Simulation summary

PET-OMat-S (machine-learned potential) gives Ag₆AlCo [P4/mmm, tetragonal] a volume of 16.7 Å³ per atom. MS-B86bl gives PdPtSi [P4/nmm] a volume of 15.3 Å³ per atom. PET-OMat-S (machine-learned potential) gives As₂B₂GaSb [Imm2, orthorhombic] a volume of 18.2 Å³ per atom. Measurements on CsI3Mn (P63/mmc) find a volume of 40.42 Å³/atom (diffraction). HSE gives CsI₃Mn [Pm3̄m, cubic] a volume of 40.1 Å³ per atom. Experimentally, HfPbS3 (Pnma) has a volume of 23.40 Å³/atom (diffraction). GGA-PBEsol predicts that HfPbS₃ [R3m, rhombohedral] has a volume of 24.9 Å³ per atom. HSE predicts that Mg₂O₃V [Immm, orthorhombic] (+2% uniaxial strain along [010]) has a volume of 9.6 Å³ per atom. r2SCAN+D3(BJ) gives F [I4/m] a volume of 14.4 Å³ per atom. r²SCAN predicts that Na6HgSn2 [C2/m] has a volume of 28.7 Å³ per atom. GGA-PBEsol predicts that ZrCoSi [Pnma] (+3% biaxial strain in the (100) plane) has a volume of 14.9 Å³ per atom. MACE-MPA-0 (machine-learned potential) gives CrHfN₂W₂ [P4mm, tetragonal] a volume of 11.9 Å³ per atom. SevenNet-0 (machine-learned potential) predicts that CdMg₇S₆Se₂ [P3m1, trigonal] has a volume of 24.4 Å³ per atom. HSE gives AlC₂GeMo₄ [P6̄m2, hexagonal] a volume of 13.1 Å³ per atom. r²SCAN predicts that AuZn₈ [I4/mmm, tetragonal] has a volume of 14.6 Å³ per atom. r²SCAN gives As₂Nb₃P₂Ta [Cm, monoclinic] (+2.25% biaxial strain in the (001) plane) a volume of 17.1 Å³ per atom. r²SCAN predicts that Al₄Cu₅Ru [P3m1, trigonal] has a volume of 13.3 Å³ per atom. In the lab, AuSn (P63/mmc) shows a volume of 22.35 Å³/atom (diffraction). PET-MAD-S 1.6 (machine-learned potential) gives AuSn [P4/mmm, tetragonal] (remark: doubtful) a volume of 21.6 Å³ per atom. GGA-PBEsol predicts that Hg₂Mg₂Se₃Te [R3m, rhombohedral] has a volume of 28.9 Å³ per atom. rigid-ion Morse (force field) predicts that Al₂O₆Sr₃ [I4/mmm, tetragonal] (-2.4% biaxial strain in the (100) plane) has a volume of 12.8 Å³ per atom. PET-OMAD-S (machine-learned potential) gives Cu₂GeTe₄Zn [I4̄, tetragonal] a volume of 26.8 Å³ per atom. PET-MAD-S 1.6+D3(BJ) (machine-learned potential) gives Au₃HfNaTe₄ [P4̄3m, cubic] a volume of 30.1 Å³ per atom. GGA-PBEsol gives BaMoPO6 [P-31c] a volume of 13.5 Å³ per atom. Experiment gives C18H4F4N4S4 (P-1) at ambient pressure a volume of 12.15 Å³/atom (93 K, diffraction). r2SCAN+rVV10 gives C₁₈H₄F₄N₄S₄ [P1̄, triclinic] (at 4.5 GPa) a volume of 10.0 Å³ per atom. GGA-PBEsol gives Al₂BN₄Sc [R3m, rhombohedral] a volume of 10.2 Å³ per atom. r2SCAN+rVV10 gives HfSe₂SnTe₂ [P3m1, trigonal] (at 1.5 GPa) a volume of 27.6 Å³ per atom. rev-vdW-DF2 gives Ge8SiC7 [P3m1] (at 1.5 GPa) a volume of 13.4 Å³ per atom. r²SCAN predicts that Ag₂GaSbSe₄ [C2, monoclinic] has a volume of 27.9 Å³ per atom. MACE-MPA-0 (machine-learned potential) gives AgCrHf₂ [P4/mmm, tetragonal] a volume of 18.3 Å³ per atom. MACE-MPA-0 (machine-learned potential) predicts that MoNiRu₂ [P4/mmm, tetragonal] has a volume of 13.5 Å³ per atom. PET-OMat-S (machine-learned potential) predicts that As₃BiGa₅N [R3m, rhombohedral] has a volume of 23.0 Å³ per atom. r²SCAN predicts that CuLaS₃Sr [Cmcm, orthorhombic] (-1.6% uniaxial strain along [010]) has a volume of 23.6 Å³ per atom. r²SCAN gives AlCuGaY [Cmc2₁, orthorhombic] a volume of 17.7 Å³ per atom. In the lab, CdBi2O6 (P321) shows a volume of 13.93 Å³/atom (diffraction). MACE-MPA-0 (machine-learned potential) gives CdBi2O6 [P-31m] a volume of 14.8 Å³ per atom.